Computed values

Formula  Space group  Case  Method  Antiferromagnetic ordering temperature T_N from linear-response exchange parameters [K]  measured
o-lithium manganese(III) oxide  -  transition: Néel  r2SCAN+U linear response, Monte Carlo  170  Néel temperature 261.5 K (by neutron diffraction, on a powder)
orthorhombic CrN<sub>2</sub>Nd<sub>2</sub>S  Pmmn  -  r2SCAN linear response, Monte Carlo  441  -
monoclinic CoCsO<sub>2</sub>  C2  transition: Néel  PBE+U linear response, Monte Carlo  707  CoCsO2 (Cmce): Néel temperature 423.7 K (by muon-spin relaxation)
monoclinic Cr<sub>5</sub>F<sub>13</sub>  C2/m  transition: Néel  r2SCAN+U linear response, Monte Carlo  91  -
orthorhombic FeS<sub>2</sub>Tl  Ima2  transition: Néel  r2SCAN linear response, Monte Carlo  1062  FeS2Tl (C2/m): Néel temperature 196 K (by magnetic susceptibility, on a single crystal)
orthorhombic C<sub>2</sub>Cd<sub>2</sub>CuK<sub>2</sub>O<sub>8</sub>  Cmce  -  r2SCAN linear response, Monte Carlo  232  -
tetragonal La<sub>2</sub>NiO<sub>4</sub>  I4/mmm  -  r2SCAN linear response, Monte Carlo  259  La2NiO4 (orthorhombic Bmab, Cmce): Néel temperature 327 K (oxygen excess near zero, sample dependent)
orthorhombic AgF<sub>7</sub>Ru  Imma  transition: Néel  PBE+U linear response, Monte Carlo  23  -
cubic WF<sub>3</sub> (tungsten trifluoride)  Pm-3m  transition: Néel  r2SCAN linear response, Monte Carlo  519  -
tetragonal CuO<sub>4</sub>Sc<sub>2</sub>  I4/mmm  -  r2SCAN linear response, Monte Carlo  275  -
orthorhombic Cu<sub>3</sub>Fe<sub>5</sub>S<sub>8</sub>  Pmc2<sub>1</sub>  -  r2SCAN linear response, Monte Carlo  984  -
tetragonal CsCuF<sub>3</sub>  I4/mcm  transition: Néel  PBE+U linear response, Monte Carlo  70  -
orthorhombic FeNa<sub>2</sub>Se<sub>2</sub>  Ibam  transition: Néel  r2SCAN linear response, Monte Carlo  155  -
monoclinic CuO<sub>7</sub>P<sub>2</sub>Zn  C2  -  r2SCAN linear response, Monte Carlo  12  -
rhombohedral CaO<sub>6</sub>Os<sub>2</sub>  R32  -  r2SCAN linear response, Monte Carlo  775  -
orthorhombic CsFeS<sub>3</sub>Sn  Fmm2  -  r2SCAN linear response, Monte Carlo  525  -
monoclinic FeLiNi<sub>3</sub>O<sub>5</sub>  Cm  transition: Néel  PBE+U linear response, Monte Carlo  255  -
monoclinic F<sub>5</sub>Fe<sub>3</sub>O<sub>2</sub>  C2  transition: Néel  r2SCAN linear response, Monte Carlo  609  -
tetragonal BaLi<sub>2</sub>O<sub>7</sub>Os<sub>2</sub>  I4/mmm  -  r2SCAN linear response, Monte Carlo  616  -
tetragonal RbFeF<sub>4</sub> (rubidium tetrafluoroferrate(III))  P4/mmm  -  r2SCAN linear response, Monte Carlo  287  RbFeF4 (phase not stated): Néel temperature 133.4 K
orthorhombic yttrium orthoferrite  -  transition: Néel  r2SCAN linear response, Monte Carlo  609  Néel temperature 643 K (orthorhombic distorted perovskite, canted antiferromagnet, printed as Curie temperature)
Na5Co2S4Br  I4mm  -  r2SCAN linear response, Monte Carlo  142  -
tetragonal KFeO<sub>2</sub> (potassium ferrite)  I-42d  -  r2SCAN linear response, Monte Carlo  983  KFeO2 (Pbca): Néel temperature 1000 K (roughly, by neutron diffraction, on a powder)
cubic CoMg<sub>3</sub>O<sub>4</sub>  Pm-3m  transition: Néel  r2SCAN linear response, Monte Carlo  401  -
zincblende cobalt monoxide  -  transition: Néel  r2SCAN linear response, Monte Carlo  55  CoO (Fm-3m): Néel temperature 290 K (approximate)
KFePdF6  Pmmm  -  r2SCAN linear response, Monte Carlo  646  -